We ran r2SCAN+D3(BJ) on 1T-VSe2 (space group P-3m1) (-1.6% biaxial strain in the (0001) plane) and found that its frequency of the lowest Γ-point optical mode (negative values denote imaginary frequencies) is 135.7 cm^-1.
When La4Se3O4 (space group #38) (-2.4% biaxial strain in the (010) plane, other dimensions held) is calculated with DFT-PBEsol, the strain energy E_s is 14.42 meV/atom and the mean in-plane normal stress in the tension-positive convention is -4.985 GPa.
We ran rVV10 on 1T-manganese(IV) oxide (space group #164) and found that its magnetization M is 1.00 μ_B/atom.
When 1T-niobium(IV) selenide (+1.8% shear strain between [11-20] and [0001]) is calculated with rVV10, the N(E) within ~0.2 eV of E_F is 0.647 states/eV per atom, the average electron speed at the Fermi level is 4.279 10⁵ m/s, the strain energy E_s is 0.339 meV/atom and the shear stress τ is 0.266 GPa.
When Bi2Ir2SeS (space group #4) is calculated with DFT-r2SCAN, the highest Γ-point phonon frequency of the simulation cell is 314.2 cm^-1 and the excess enthalpy over a mechanical mixture of P213 IrBiSe and P213 IrBiS is 9.966 meV/atom.
We ran SevenNet-0 (machine-learned potential) on GaSc2YN4 (space group #6) and found that its bulk modulus K is 124 GPa.
When VNbMnO6 (space group #1) is calculated with DFT-HSE06, the maximum atom-resolved spin moment is 4.334 Bohr magnetons.
When Au3KS2 (space group #164) is calculated with DFT-PBEsol, the ε(0) is 13.1.
When Ba2C3 (space group #58) is calculated with DFT-PBEsol (remark: doubtful), the ε(0) is 14.3.
When HgZn2Mg3S6 (space group #156) is calculated with DFT-PBEsol, the Debye temperature from elastic constants is 276.9 K.
When HgAg3Ti4 (space group #139) is calculated with DFT-r2SCAN, the cell volume per atom is 17.2 Å^3/atom.
We ran DFT-HSE06 on θ-aluminium oxide (at 1.5 GPa) and found that its calculated lowest direct bandgap is 6.963 eV. In experiments on Al2O3 (α, R-3c) at ambient pressure, the band gap is 8.7 eV (single crystal).
When Ta3TiN4 (space group #187) (on the lattice of TiMo3N4) is calculated with DFT-r2SCAN, the N(E) within ~0.2 eV of E_F is 0.404 states/eV per atom.
We ran MACE-MPA-0 (machine-learned potential) on InSc5Hf3 (space group #44) and found that its bulk modulus K is 68 GPa.
We ran DFT-r2SCAN on Cd2SrRb2S4 (space group #12) (-1% biaxial strain in the (001) plane) and found that its strain energy E_s is 1.230 meV/atom and its mean in-plane normal stress in the tension-positive convention is -0.690 GPa.
When ordered Ga0.625Sc0.375N (space group #156) is calculated with DFT-r2SCAN, the heat of formation is -1.06 eV per atom.
We ran MS-PBEl on Pd4InGaAl4 (space group C2/m) (at 9 GPa) and found that its N(E) within ~0.2 eV of E_F is 0.239 states/eV per atom.
When post-perovskite MgGeO3 (space group Cmcm) (+1% biaxial strain in the (010) plane) is calculated with DFT-r2SCAN, the ε(0) is 24.6. In experiments on unstrained MgGeO3 (Pbca), the static permittivity is 6.8 (polycrystal, microwave dielectric measurement).
When normal spinel magnesium aluminum oxide (-1.2% uniaxial strain along [111]) is calculated with DFT-r2SCAN, the ε(0) is 7.8. Experimentally, unstrained MgAl2O4 (spinel, Fd-3m) has a static permittivity of 8.4 (single crystal, 298 K, at 1 MHz).
When BaCaAg2Sn2 (space group Imm2) (-0.75% biaxial strain in the (100) plane) is calculated with DFT-r2SCAN, the longest Sn bond length in the first coordination shell is 3.603 Å and the strain perpendicular to the (100) plane is 0.493 %.
We ran DFT-PBEsol on In7PAs4Sb2 (space group R3m) (remark: doubtful) and found that its lattice thermal conductivity parallel to c (300 K) is 7.027 W m⁻¹ K⁻¹.
When Pd4Al3 (space group Immm) is calculated with DFT-PBEsol, the cell volume per atom is 14.4 Å^3/atom.
We ran PET-OMAD-S (machine-learned potential) on Al2GeS (space group I-42d) and found that its Hill-averaged shear modulus G_H is 29.96 GPa, its aggregate Young's modulus Y (VRH) is 77.61 GPa, its C11 is 87.59 GPa, its C12 is 52.85 GPa, its C13 is 48.16 GPa and its C33 is 94.72 GPa.
We ran optB88-vdW on PtMo (space group #187) (remark: without LO-TO splitting) and found that its maximum zone-center phonon frequency (no LO-TO splitting) is 207 cm^-1.